rhombohedral Ti2InS (R3m, #160); r2SCAN+SOC; computed bandgap energy: 0.0 eV
Ti2ZnN MAX phase, (0001)-plane biaxial strain: +2%; WC; computed bandgap energy: 0.0 eV
rhombohedral NiVF6 (R-3, #148); r2SCAN+rVV10 (remark: not the ground state; doubtful: the run may have ended in a false, metastable or unconverged electronic or spin state); computed bandgap energy: 0.0 eV
GeSiS2Se2 (C2); HSE06; computed bandgap energy: 2.9 eV
monoclinic Ba3LaO4 (C2/m, #12), (001)-plane biaxial strain: -3%; HSE06; computed bandgap energy: 0.0 eV
TiRh2 (P2/m); HISS; computed bandgap energy: 0.0 eV
monoclinic SrCa2Tl2As4 (C2/m, #12), fixed SrCa2In2As4 cell; WC; computed bandgap energy: 0.0 eV
tetragonal AgSc2In (P4/mmm, #123), fixed MgSc2In cell; LAK; computed bandgap energy: 0.0 eV
monoclinic ordered Sn0.2Si0.8 (C2/m, #12), fixed GeSi4 cell; PBEsol; computed bandgap energy: 0.0 eV
rhombohedral CaNiCu2 (R3m, #160); r2SCAN; computed bandgap energy: 0.0 eV
monoclinic YGaAl2N4 (Cm, #8); LC-ωPBE; computed bandgap energy: 8.7 eV
tetragonal SnSi2 (I-4m2, #119); PBEsol; computed bandgap energy: 0.2 eV
La2ZnCd3 (P-6m2); HSE06; computed bandgap energy: 0.0 eV
cubic GeAs2 (Pa-3, #205); MS-PBEl; computed bandgap energy: 0.0 eV [measured: GeAs2 (Pbam): band gap = 1.06 eV]
tetragonal HfGeO4 (I4_1/a, #88); B3PW91; computed bandgap energy: 6.4 eV
gamma′-Ni3Al, (001)-plane biaxial strain: +1.6%; HSE06; computed bandgap energy: 0.0 eV [measured: unstrained Ni3Al (Cu3Au type, Pm-3m): band gap = 0 eV (a metal, no gap)]
cubic SrLaCuGa (F-43m, #216); rVV10; computed bandgap energy: 0.0 eV
orthorhombic CrSe2 (Cmcm, #63); LDA; computed bandgap energy: 0.4 eV [measured: CrSe2 (1H (trigonal prismatic) monolayer, P63/mmc): band gap = 0.75 eV (monolayer, film, nanostructure, scanning tunneling spectroscopy)]
monoclinic ZnMoO4, (100)-plane biaxial strain: -3%; HSE06; computed bandgap energy: 3.7 eV [measured: ZnMoO4 (P2/c): optical gap = 3.17 eV (at an unstated temperature, by optical absorption, on a powder of microcrystals)]
hexagonal PdTe, +1.2% [1-100] uniaxial strain; HSE06; computed bandgap energy: 0.0 eV [measured: unstrained PdTe (P63/mmc): band gap = 0 eV (a metal, no gap)]
tetragonal RbNa2BN2 (I4/mmm, #139); SCAN; computed bandgap energy: 2.5 eV
PtAl6Si2 (P-62m); r2SCAN; computed bandgap energy: 0.0 eV
ilmenite-type CdSnO3, +1.5% strain along the [11-20] axis, no transverse cell relaxation; r2SCAN; computed bandgap energy: 1.7 eV [measured: unstrained CdSnO3 (ilmenite, R-3): band gap = 3.07 eV]
orthorhombic ordered Si0.5Ge0.5 (Pmma, #51), at 1 gigapascals; r2SCAN; computed bandgap energy: 0.6 eV [measured: Si0.5Ge0.5 (alloy, amorphous): optical gap = 1.43 eV (film, hydrogenated a-Si,Ge:H, about 50 at.% Ge, magnetron sputtered, Tauc plot)]